PdSe [R-3m, #166] by rVV10 => volume 20.5 Å3/atom; vs experiment: PdSe (P42/mbc): volume = 19.50 Å³/atom (153 K, diffraction)
NiAu8 [I4/mmm], +1% uniaxial strain along [100] by EAM (force field) => volume 16.4 Å3/atom
NiBaC<sub>2</sub>O<sub>6</sub> [R-3m, #166] by PBEsol (remark: not the ground state) => volume 11.8 Å3/atom
In3GaAl2As5P [Cm] by r2SCAN => volume 25.0 Å3/atom